Calculated properties

Cd$_{2}$LaTaN$_{4}$ (space group I$\bar{4}$m2) | WC | calculated band gap E$_{g}$: 0.0 eV
PdPt3Ni4Si8 (space group Pm), at 20 GPa | DFT (PBEsol) | longest Si bond length in the first coordination shell: 2.733 angstrom | ΔV/V$_{0}$: -8.392 %
Zr$_{3}$WN$_{4}$ (space group P$\bar{6}$m2) | PET-OMAD-S (machine-learned potential) | C44: 138.2 GPa | Poisson's ratio from the Hill-averaged bulk and shear moduli: 0.270 | polycrystalline longitudinal sound velocity: 6.833 km s⁻¹ | v$_{t}$ (polycrystal): 3.835 km s⁻¹ | Debye characteristic temperature from elastic data: 567.5 K
Ge2N2O (space group Cmc21) | DFT-LDA | harmonic average of the effective mass of holes over crystal directions: 1.576 m₀
In$_{2}$GaAlO$_{4}$ (space group P$\bar{6}$m2) | MACE-MPA-0 (machine-learned potential) | Voigt–Reuss–Hill shear modulus: 64.50 GPa | modulus of elasticity (Hill average): 166.3 GPa | C11: 243.5 GPa | C12: 98.59 GPa | C13: 35.12 GPa | C33: 360.5 GPa
InGa$_{2}$BP$_{4}$ (space group P3m1), P3m1 order with 20% unlike pairs | DFT (PBE) | lattice constant a: 3.789 angstrom | cell parameter along the c axis: 12.74 angstrom | density ρ: 4.078 g cm⁻³ | ⟨d$_{NN}$⟩: 2.264 angstrom
ferrite (Fe), +1% biaxial strain in the (001) plane | MEAM (force field) | strain energy: 1.635 meV atom⁻¹ | average in-plane stress (tensile positive): 2.233 GPa
La2NiHfO6 (space group P4/mmm) | DFT (PBE) | density of states within about 0.2 eV of the Fermi energy: 0.162 states/eV per atom | spin polarisation of the electronic states near the Fermi level: 14.20 %
MgZnO$_{2}$ (space group Pm), +1% biaxial strain in the (010) plane | GLLB-SC | harmonic average of the effective mass of holes over crystal directions: 1.155 m₀
3C-SiC (space group F$\bar{4}$3m), -0.5% biaxial strain in the (001) plane | Tersoff (force field) | strain energy: 0.682 meV atom⁻¹ | average in-plane stress (tensile positive): -2.122 GPa
Ge4SSeTe2, sheet, +3.2% biaxial strain in its plane | rev-vdW-DF2 | ⟨d$_{NN}$⟩: 2.605 angstrom | separation of the outermost nuclei along the surface normal: 8.446 angstrom | smallest first-neighbour distance of tellurium: 2.754 angstrom | longest Te bond length in the first coordination shell: 2.845 angstrom
ZrCrN$_{2}$ (space group P$\bar{6}$m2) | PW91 (remark: doubtful) | density of states within about 0.2 eV of the Fermi energy: 0.439 states/eV per atom
K2TaSbO6 (space group P4/mmm), +3% uniaxial strain along [110] | r2SCAN meta-GGA | volume: 13 Å³/atom
TiNiAl$_{2}$ (space group Pmc2$_{1}$), +2% biaxial strain in the (100) plane | DFT (PBE) | volume: 15 Å³/atom
TiSnS$_{4}$, isolated sheet, -2.4% biaxial strain in its plane | DFT (PBE) | ⟨d$_{NN}$⟩: 2.467 angstrom | separation of the outermost nuclei along the surface normal: 2.979 angstrom | smallest first-neighbour distance of sulfur: 2.439 angstrom | longest S bond length in the first coordination shell: 2.595 angstrom
CdCoCl$_{4}$ (space group C2/m), +2.4% biaxial strain in the (100) plane | rev-vdW-DF2 | longest Co bond length in the first coordination shell: 2.478 angstrom | ε$_{zz}$ (z normal to the (100) plane): -2.043 %
Al$_{4}$P$_{3}$As (space group R3m), +4.5% shear strain between [0001] and [11-20] | HSEsol | calculated min. direct gap: 2.655 eV
InGaSb$_{2}$ (space group C222), +4.5% shear strain between [010] and [100] | DFT-LDA | density of states within about 0.4 eV of the Fermi energy: 0.407 states/eV per atom
Cs$_{2}$PtAuO$_{6}$ (space group Fm$\bar{3}$m) | PW91 | volume: 16 Å³/atom
Cs$_{2}$NaLuCl$_{6}$ (space group Fm$\bar{3}$m), on the lattice of Cs2NaLaCl6 | DFT (PBE) (remark: without LO-TO splitting) | ω$_{max}$(Γ): 254 cm⁻¹
MnCoF$_{4}$ (space group Cmmm), -1.6% uniaxial strain along [100] | DFT (PBEsol) | net magnetization: 0.3 μB per atom
Ga$_{2}$AlBN$_{4}$ (space group P3m1), at 6 GPa | DFT (PBE) | calculated min. direct gap: 3.263 eV
MgCdZn$_{2}$Te$_{4}$ (space group Cm), -1.5% biaxial strain in the (001) plane | r2SCAN meta-GGA | strain energy: 2.993 meV atom⁻¹ | average in-plane stress (tensile positive): -0.979 GPa
ZrTiIr$_{4}$ (space group F$\bar{4}$3m) | r2SCAN meta-GGA (remark: doubtful: it includes the strain energy of another functional's geometry) | heat of formation: -0.6 eV per atom
BaPbSn$_{2}$O$_{6}$ (space group P4/mmm) | SevenNet-l3i5 (machine-learned potential) | Voigt–Reuss–Hill shear modulus: 83.78 GPa | modulus of elasticity (Hill average): 209.7 GPa | C11: 256.0 GPa | C12: 84.64 GPa | C13: 80.18 GPa | C33: 262.5 GPa
Sc$_{2}$I$_{3}$Br$_{3}$ (space group R3) | vdW-DF-cx | frequency of the lowest Γ-point optical mode (negative values denote imaginary frequencies): 51.02 cm⁻¹
NiSbTe$_{4}$ (space group P2/m) | DFT (PBEsol) | density of states within about 0.2 eV of the Fermi energy: 0.587 states/eV per atom
Cd$_{2}$Ge$_{2}$N$_{3}$Br$_{3}$ (space group R3), on the lattice of Cd2Ge2N3Cl3 | HSE06 hybrid DFT | calculated band gap E$_{g}$: 1.1 eV
beta-Li2SO4 (space group P21/c), -2% uniaxial strain along [010] | DFT (PBE) | longest O bond length in the first coordination shell: 1.494 angstrom | average strain perpendicular to the loading direction: 0.666 %
ZnIn$_{2}$S$_{4}$ (space group I$\bar{4}$) | SevenNet-l3i5 (machine-learned potential) | compression modulus: 33 GPa
WP (space group P6$_{3}$/mmc), at 10 GPa | PET-OMat-S (machine-learned potential) | volume: 14 Å³/atom [measured: WP (Pnma) at ambient pressure: volume 14.39 Å³/atom (diffraction)]
Ti$_{3}$ZrSe$_{6}$Te$_{2}$ (space group Pm) | PBE+D3(BJ) | density of states within about 0.4 eV of the Fermi energy: 0.355 states/eV per atom